DFT results

| Crystal | Symmetry | Case | Functional | Remark | Cell volume per atom [Å³ per atom] | lab value |
|---|---|---|---|---|---|---|
| wurtzite AlAs | P63mc | - | DFT-PBE | - | 23.6 | AlAs (F-43m): volume = 22.67 Å³/atom (diffraction) |
| rhombohedral NbZrCN | R3m | at 10 GPa | MACE-MPA-0 (machine-learned potential) | - | 11.4 | - |
| cubic PbHfO3 | Pm-3m | started as Pmmm | DFT-PBE | - | 14.4 | PbHfO3 (Pbam): volume = 14.12 Å³/atom (diffraction) |
| CsCl-type MgSc | - | - | PET-MAD-S 1.6 (machine-learned potential) | - | 23.4 | - |
| CsPbI2Br perovskite | P4/mmm | - | PET-OMAD-S (machine-learned potential) | - | 45.9 | CsPbI2Br (P21/m): volume = 48.16 Å³/atom (295 K, diffraction) |
| IrCuAl | F-43m | - | PET-OMat-S (machine-learned potential) | - | 15.3 | - |
| Mo2RuCo | P4/mmm | - | DFT-PBE | - | 13.9 | - |
| trigonal intermetallic PdAuSn2 | P-3m1 | +2% uniaxial strain along [0001] | LAK | - | 23.1 | - |
| rhombohedral In7P4As3 | R3m | - | DFT-PBE | - | 27.8 | - |
| PtTeSe | P3m1 | - | DFT (LDA) | - | 21.4 | - |
| orthorhombic indium copper oxide (InCuO) | Cmme | - | DFT-PBE | - | 18.5 | - |
| monoclinic Ta3VN4O4 | Cm | -3% uniaxial strain along [010] | RPBE | - | 13.3 | - |
| InGaS2 | P-6m2 | at 2 GPa | PBEsol+D3 | - | 22.0 | - |
| tetragonal intermetallic Al2CoNi | P4/mmm | - | DFT-PBE | - | 11.9 | - |
| orthorhombic intermetallic Ni2GaBi | Pmc21 | - | PET-MAD-S 1.6 (machine-learned potential) | - | 16.3 | - |
| tetragonal strontium hafnium titanium oxide (Sr2HfTiO6) | P4/mmm | at 12 GPa | DFT-r2SCAN | - | 12.2 | - |
| cubic intermetallic FeAl | Pm-3m | +1% uniaxial strain along [001] | DFT-PBEsol | - | 11.6 | unstrained FeAl (Pm-3m): volume = 12.32 Å³/atom (diffraction) |
| trigonal strontium cerium oxide (SrCeO3) | P3m1 | -3% biaxial strain in the (0001) plane | DFT-r2SCAN | - | 14.9 | - |
| trigonal cesium gold sulfide (Cs4Au6S5) | P31m | +1% uniaxial strain along [0001] | DFT-PBEsol | - | 32.3 | unstrained Cs4Au6S5 (P31m): volume = 32.04 Å³/atom (diffraction) |
| orthorhombic cadmium tin selenide (CdSn5Se6) | Cmm2 | -0.5% uniaxial strain along [010] | rVV10 | - | 28.9 | - |
| monoclinic GeSi9C2 | Cm | -3% biaxial strain in the (010) plane | DFT-PBEsol | - | 15.8 | - |
| monoclinic Sn3CGe2 | Cm | - | PET-MAD-S 1.6 (machine-learned potential) | - | 24.0 | - |
| orthorhombic intermetallic Ta2IrCo5 | Amm2 | -3.6% biaxial strain in the (010) plane | MACE-MPA-0 (machine-learned potential) | - | 12.3 | - |
| WVO4 | P21/c | - | PET-OMat-S (machine-learned potential) | - | 11.5 | - |
| tetragonal intermetallic VFe2Co | P4/mmm | +1.5% uniaxial strain along [100] | DFT-PBEsol | doubtful | 11.2 | - |
| monoclinic yttrium tantalum oxide (YTaO4) | P21 | -0.5% biaxial strain in the (010) plane | CHGNet 0.3.0 (machine-learned potential) | - | 12.3 | unstrained YTaO4 (P2/c): volume = 12.22 Å³/atom (diffraction) |
| Li6NBr3 | I4/m | - | DFT-PBE | - | 18.0 | Li6NBr3 (Fm-3m): volume = 17.59 Å³/atom (diffraction) |
| orthorhombic barium manganese osmium silicide (Ba2MnOs4Si4) | Cmcm | - | DFT-PBE | - | 19.7 | - |
| trigonal cadmium zinc telluride (CdZn2Te3) | P3m1 | at 2 GPa | DFT-PBE | - | 30.1 | - |
| Ge2ZrTiO6 | R3m | - | optB88-vdW | - | 13.4 | - |
| tetragonal hafnium titanium oxide (HfTiO4) | I-4m2 | at 5 GPa | DFT-PBEsol | - | 12.3 | - |
| monoclinic gallium aluminum nitride (GaAl3N4) | Pm | +2.4% uniaxial strain along [100] | DFT-PBEsol | - | 10.8 | - |